DFT-HSE06 run on orthorhombic Gd4PtHg2Ga (Pmmm), uniaxial strain ε = -2.25% along [010] finished: theoretical band-gap energy = 0.00 eV
DFT-PBEsol run on orthorhombic PbSi7C2 (Imm2) finished: theoretical band-gap energy = 0.00 eV
DFT-r2SCAN run on Pd2Pt6Ga (Imm2) finished: theoretical band-gap energy = 0.00 eV
DFT-PBEsol run on monoclinic Sc2InAlN4 (Cm) finished: theoretical band-gap energy = 1.24 eV
DFT-HSE06 run on rhombohedral Pb2LaTaO6 (R-3) finished: theoretical band-gap energy = 3.96 eV
DFT-PBEsol run on orthorhombic Cu2TiSe2Te (Imm2), (001)-plane biaxial strain: +3% finished: theoretical band-gap energy = 0.21 eV
SOGGA11-X run on trigonal Ca2PbCl6 (P-31m), (0001)-plane biaxial strain: -1.5% finished: theoretical band-gap energy = 6.74 eV
DFT-PBEsol run on cubic FeCo2Ga (Fm-3m) finished: theoretical band-gap energy = 0.00 eV; vs expt.: band gap = 0 eV (metallic, no gap)
HSE12 run on trigonal Mg3Pd4Ga2 (P-3m1), (0001)-plane biaxial strain: -2.4% finished: theoretical band-gap energy = 0.00 eV
DFT-r2SCAN run on IrBiS (P213), -3.6% uniaxial strain along [001], other dimensions held finished: theoretical band-gap energy = 0.98 eV
HISS run on monoclinic C2H5N3O3 (Cc), at 4 GPa finished: theoretical band-gap energy = 5.23 eV
DFT-r2SCAN run on tetragonal Pt5PbP (P4/mmm), (110)-plane biaxial strain: +2.4% finished: theoretical band-gap energy = 0.00 eV
HISS+SOC run on CuIr7 (Fm-3m), -2% biaxial strain in the (001) plane finished: theoretical band-gap energy = 0.00 eV
DFT (LDA) run on monoclinic GeMoSe3Te (Pm), in the unit cell of SnMoSe3Te finished: theoretical band-gap energy = 0.00 eV
HSE06+D3(BJ) run on tetragonal PI5 (P4/nmm), at 8 GPa finished: theoretical band-gap energy = 0.00 eV
DFT-HSE06 run on monoclinic Pb6S5 (C2/m) finished: theoretical band-gap energy = 0.00 eV
DFT-r2SCAN run on tetragonal CeIrSn3 (I4mm) finished: theoretical band-gap energy = 0.00 eV
DFT-r2SCAN run on orthorhombic In3B2SbAs4 (Imm2), -3.6% strain along the [100] axis, no transverse cell relaxation finished: theoretical band-gap energy = 0.00 eV
DFT (LDA) run on orthorhombic HfZrNi2Au (Cmmm), (001)-plane biaxial strain: +1% finished: theoretical band-gap energy = 0.00 eV
TASK run on orthorhombic SrO2 (Pnma), (001)-plane biaxial strain: +1.6% finished: theoretical band-gap energy = 4.30 eV
DFT-HSE06 run on Pt3Si (Pm-3m) finished: theoretical band-gap energy = 0.00 eV
B3PW91 run on monoclinic Sb2STe2 (P2/m), uniaxial strain ε = +2% along [010] finished: theoretical band-gap energy = 0.79 eV
LDA (VWN) run on rhombohedral InSbSeTe2 (R3m), at 2 GPa finished: theoretical band-gap energy = 0.00 eV
HSE12 run on cubic Ba2PtNiSe6 (Fm-3m) finished: theoretical band-gap energy = 0.00 eV
DFT-HSE06 run on SnSi7C2 (Cm), +1.6% biaxial strain in the (001) plane (remark: doubtful) finished: theoretical band-gap energy = 0.35 eV
DFT-r2SCAN run on Pd2NiSi4 (R-3m) finished: theoretical band-gap energy = 0.00 eV
LDA (VWN) run on Ti3Sn (Pm-3m) finished: theoretical band-gap energy = 0.00 eV
HSE06+D3(BJ) run on monoclinic Hf2Ti2SnS10 (C2/m) finished: theoretical band-gap energy = 1.24 eV
HSE06+D3 run on orthorhombic C3H20N4Se10 (Fmm2) finished: theoretical band-gap energy = 1.97 eV
HSE06+D3(BJ) run on monoclinic C3H6NSb (C2/c), at 1 GPa finished: theoretical band-gap energy = 4.33 eV
HSE06+D3(BJ) run on monoclinic HfZr2PtS8 (P2/m), in the unit cell of HfZr2PtSe8 finished: theoretical band-gap energy = 1.87 eV
DFT-r2SCAN run on rhombohedral Al2HfVN4 (R3m), in the unit cell of Cr2HfVN4 finished: theoretical band-gap energy = 0.00 eV